Na2GeSe3 (P21/c): theory against experiment

Band gap. Calculations give 2.17 eV with DFT (r2SCAN), 3.28 eV with DD-r²SCANH with spin-orbit coupling, 2.67 eV with hybrid DFT (HSE06) and 2.16 eV with r²SCAN+rVV10. In the lab it is 2.6 eV (absorption edge in optical transmission).